Crystal  Symmetry  System  experiment  Theory  Remark  Result
dirubidium rhodizonate  C2/m  neutral helium interstitial (He_i), 28-atom simulation cell  -  r2SCAN  -  computed largest gap near EF 2.675 eV; computed highest occupied to lowest unoccupied eigenvalue gap 1.047 eV
Ge3N8Si3  P-6  carbon at the germanium position (C_Ge), 1 out of 6  -  PBEsol  -  computed largest gap near EF 2.428 eV; computed highest occupied to lowest unoccupied eigenvalue gap 2.428 eV
Ba2MgO6Te  Fm-3m  -  -  HSE06  -  computed largest gap near EF 3.865 eV; computed highest occupied to lowest unoccupied eigenvalue gap 3.865 eV
H3LiO2  C2/m  phosphorus at the oxygen position (P_O) (3-fold site), 1 out of 16  -  LDA  -  computed largest gap near EF 2.667 eV; computed highest occupied to lowest unoccupied eigenvalue gap 0.359 eV
BeI3Rb  C2/m  tellurium at the iodine position (Te_I) (3-fold site), 1 out of 18  -  HISS  -  computed largest gap near EF 2.754 eV; computed highest occupied to lowest unoccupied eigenvalue gap 2.018 eV; net μ_spin per cell 1 μ_B; highest spin moment of any atom 0.391 μ_B
Al4Ga3N7  Cm  silicon at the gallium position (Si_Ga) (site 3 of 3), 1 out of 6  -  HSE06  -  computed largest gap near EF 4.130 eV; computed highest occupied to lowest unoccupied eigenvalue gap 0.000 eV
Bi4GeS7  Cm  neutral bismuth-site vacancy (V_Bi) (site 4 of 4), 36-atom simulation cell  -  M06-SX  doubtful  computed largest gap near EF 0.999 eV
zinc-blende indium monoarsenide  -  -  band gap 0.36 eV (zincblende, 298 K)  HSE06  -  computed largest gap near EF 0.509 eV; computed highest occupied to lowest unoccupied eigenvalue gap 0.509 eV
HfSn2PtSe8  -  sheet  -  HSE06  -  computed largest gap near EF 1.623 eV; computed highest occupied to lowest unoccupied eigenvalue gap 1.623 eV
BaCa2ZnSe4  Cmcm  neutral Zn vacancy, 32-atom cell  -  HSE06  -  computed largest gap near EF 2.526 eV; computed highest occupied to lowest unoccupied eigenvalue gap 0.000 eV
Ag3PSe4  Pmn2_1  tellurium at the silver position (Te_Ag) (site 1 of 2), 1 out of 12  -  HSE06  -  computed largest gap near EF 1.391 eV; computed highest occupied to lowest unoccupied eigenvalue gap 0.000 eV
Cl6Hg3Se2Zr  P2_1/c  neutral mercury-site vacancy (V_Hg) (site 1 of 2), 24-atom simulation cell  -  LDA  -  computed largest gap near EF 1.884 eV; computed highest occupied to lowest unoccupied eigenvalue gap 0.249 eV
As2Ni2O8Sr  R-3  nitrogen at the oxygen position (N_O) (4-fold site), 1 out of 32  -  DD-RSH-CAM  -  computed largest gap near EF 4.318 eV; computed highest occupied to lowest unoccupied eigenvalue gap 4.318 eV; net μ_spin per cell 17 μ_B; highest spin moment of any atom 1.852 μ_B
CsF6Re  R-3  bromine at the fluorine position (Br_F), 1 out of 18  -  r2SCAN  -  computed largest gap near EF 1.260 eV; computed highest occupied to lowest unoccupied eigenvalue gap 0.215 eV
Cd2SSe2Zn  P3m1  neutral selenium-site vacancy (V_Se) (site 2 of 4), 36-atom simulation cell  -  DD-r2SCANH  -  computed largest gap near EF 2.149 eV; computed highest occupied to lowest unoccupied eigenvalue gap 2.149 eV
W3MoSe5Te3  P1  S substituting for Te (next to 3 W), 1 in 12  -  r2SCAN  -  computed largest gap near EF 1.054 eV; computed highest occupied to lowest unoccupied eigenvalue gap 1.054 eV
half-Heusler RhSbZr  -  -  -  DSH  -  computed largest gap near EF 1.351 eV; computed highest occupied to lowest unoccupied eigenvalue gap 1.351 eV
rutile-like Co(dca)2  -  iron at the cobalt position (Fe_Co), 1 out of 4  -  HSE06  -  computed largest gap near EF 3.644 eV; computed highest occupied to lowest unoccupied eigenvalue gap 3.644 eV; net μ_spin per cell 3 μ_B; highest spin moment of any atom 0.894 μ_B
Al4InP3Sb2  Cm  arsenic at the phosphorus position (As_P) (site 3 of 3), 1 out of 9  -  HSE06  -  computed largest gap near EF 1.615 eV; computed highest occupied to lowest unoccupied eigenvalue gap 1.615 eV
fergusonite yttrium vanadate  -  tantalum at the yttrium position (Ta_Y), 1 out of 4  YVO4 (I41/amd): optical gap 3.78 eV (at an unstated temperature, by optical absorption, on a single crystal)  HSE06  doubtful  computed largest gap near EF 2.089 eV
K2Pt  Fm-3m  cesium at the potassium position (Cs_K), 1 out of 16  -  PBE0  -  computed largest gap near EF 2.786 eV; computed highest occupied to lowest unoccupied eigenvalue gap 2.786 eV
barium cadmium diphosphate  P-1  calcium at the barium position (Ca_Ba), 1 out of 4  -  DD-RSH-CAM  -  computed largest gap near EF 8.161 eV; computed highest occupied to lowest unoccupied eigenvalue gap 8.161 eV
Br6Cs2TiTl  I4/mmm  chlorine at the bromine position (Cl_Br), 1 out of 18  -  PBE0  doubtful  computed largest gap near EF 3.339 eV; computed highest occupied to lowest unoccupied eigenvalue gap 3.339 eV
GeInS4Y  P2_1  zirconium at the yttrium position (Zr_Y), 1 out of 4  -  HISS  doubtful  computed largest gap near EF 1.357 eV